alpha-cristobalite-like carbon dioxide, -3.6% biaxial strain in the (001) plane, other dimensions held / DFT (r2SCAN) / calculated band gap 7.42 eV
monoclinic BiGeSbTe4 (P2/m), +2% biaxial strain in the (100) plane / DFT-LDA / calculated band gap 0.00 eV; vs experiment: unstrained BiGeSbTe4 (trigonal, R-3m): band gap = 0.2 eV
tetragonal O6PbSr2Zr (P4/mmm), on the lattice of Ba2ZrPbO6 / HSE06@PBE / calculated band gap 3.26 eV
Ga2AlP3 (P3m1) / HSEsol / calculated band gap 2.22 eV
hexagonal IrRu5 (P-6m2), +2.4% uniaxial strain along [1-100], other dimensions held / DFT-LDA / calculated band gap 0.00 eV
rhombohedral MoSTe (R3m), at 4 GPa / GW (G0W0@PBEsol) / calculated band gap 0.42 eV
trigonal Hf3S8Sn (P-3m1) / DFT (PBEsol) / calculated band gap 0.80 eV
Hg4MgSeTe4 (I-4), -0.75% uniaxial strain along [110] / PBE+D3 / calculated band gap 0.00 eV
trigonal Cd3SeTe2 (P3m1), P3m1 order with 17% unlike pairs / HSE06@PBE / calculated band gap 1.05 eV
In3AlP4 (P-4m2), on the lattice of Ga3AlP4 / HSE06@PBE / calculated band gap 1.96 eV; vs experiment: In3AlP4 (alloy, P63mc): band gap = 2.05 eV (nanostructure, 300 K, cathodoluminescence)
Ti2V2CN (C2/m), +1% biaxial strain in the (001) plane, other dimensions held / DFT (PBEsol) / calculated band gap 0.00 eV
monoclinic GeHf2N4 (Pm) / DFT (PBEsol) / calculated band gap 1.34 eV